Computed values

According to DFT-PBE, tetragonal ordered GaP0.75As0.25 (P-4m2, no. 115) has a calculated band gap of 1.38 eV. In the lab, GaP0.75As0.25 (alloy, F-43m) shows a band gap of 2.12 eV (300 K, indirect, single-crystal epitaxial film, optical measurement).

According to PBE+U, monoclinic Na3FeTi7O17 (Cm, no. 8) has a largest on-site spin moment of 4.300 μ_B.

According to DFT-PBEsol, monoclinic indium digermanate (+1% uniaxial strain along [010]) has a longest In–X distance (X = first-shell neighbor) of 2.211 angstrom and a mean strain normal to the load axis of -0.344 %.

At the EAM (force field) level, columbium (at 12 GPa) shows a volume per atom of 17.0 A^3/atom. Experiment gives Nb (Im-3m) at ambient pressure a volume of 18.07 Å³/atom (diffraction).

At the DFT-PBE level, Sn4Ge3 (C2/m) (at 2 GPa) (remark: doubtful) shows a N(E) within ~0.2 eV of EF of 0.458 states/eV per atom.

At the DFT-r2SCAN level, rock-salt titanium(IV) carbide (Fm-3m, no. 225) shows a Poisson's ratio (Voigt–Reuss–Hill average) of 0.207, a polycrystalline longitudinal sound velocity of 10.31 km s⁻¹, a polycrystalline transverse sound velocity of 6.265 km s⁻¹ and a Debye temperature from elastic constants of 951.7 K. Experimentally, it has a Poisson's ratio of 0.19 (bulk value), a longitudinal speed of sound of 10.12 km/s (ceramic, ultrasonic pulse-echo), a transverse speed of sound of 6.1 km/s (ceramic, 96% dense, pulse-echo ultrasonic) and a Debye temperature of 940 K (from elastic constants, per gram-atom basis, average or preferred value).

According to PW91, HfZrMo2N4 (Pmm2) has a N(E) within ~0.2 eV of EF of 0.589 states/eV per atom.

According to DFT (LDA), trigonal Hg3S2Se (P3m1, no. 156) (remark: without LO-TO splitting) has a highest optical phonon frequency at Γ of 281 1/cm.

According to PET-OMat-S (machine-learned potential), trigonal InAl2Sb2As (P3m1, no. 156) has a compression modulus of 48 GPa.

According to PET-OMAD-S (machine-learned potential), trigonal PbSi3Ge4 (P3m1, no. 156) has an isotropic shear modulus μ (Hill approximation) of 33.35 GPa, an aggregate Young's modulus Y (VRH) of 85.17 GPa, a C11 of 111.4 GPa, a C12 of 43.31 GPa, a C13 of 32.21 GPa and a C33 of 134.6 GPa.

According to DFT-PBEsol, tetragonal AgIn2Sn2 (I4/mmm, no. 139) (+2% uniaxial strain along [110]) (remark: doubtful) has an energy difference ΔE with respect to the unstrained lattice of 1.282 meV/atom.

At the DFT-PBEsol level, rhombohedral HfNi3 (R-3m, no. 166) shows a N(E) within ~0.4 eV of EF of 0.263 states/eV per atom.

According to vdW-DF2, rock-salt lanthanum monoantimonide (Fm-3m, no. 225) (+2% biaxial strain in the (001) plane, other dimensions held) (remark: without LO-TO splitting) has a highest optical phonon frequency at Γ of 108 1/cm.

According to DFT-PBE, rhombohedral Al4C3 (R-3m) (+0.8% biaxial strain in the (0001) plane) has a volume per atom of 11.8 A^3/atom. Experiment gives unstrained Al4C3 (R-3m) a volume of 11.42 Å³/atom (diffraction).

At the rev-vdW-DF2 level, CrSBr (Pmmn) (no spin) shows a unit-cell edge length a of 3.270 angstrom, a b-axis lattice constant of 4.524 angstrom, a lattice parameter c of 7.492 angstrom, a crystallographic density Dx of 4.913 g/cc and an average nearest-neighbour interatomic distance of 2.384 angstrom. When CrSBr (Pmmn) is measured, a = 3.513, b = 4.746, c = 7.917 Å (single crystal, 15 K, synchrotron single-crystal X-ray diffraction, on the paper's own axes) and the density is 4.099 g/cm³ (single crystal, 294 K, X-ray density, single-crystal X-ray diffraction).

According to SevenNet-0 (machine-learned potential), orthorhombic MgZn2O3 (Imm2, no. 44) has a volume per atom of 12.4 A^3/atom.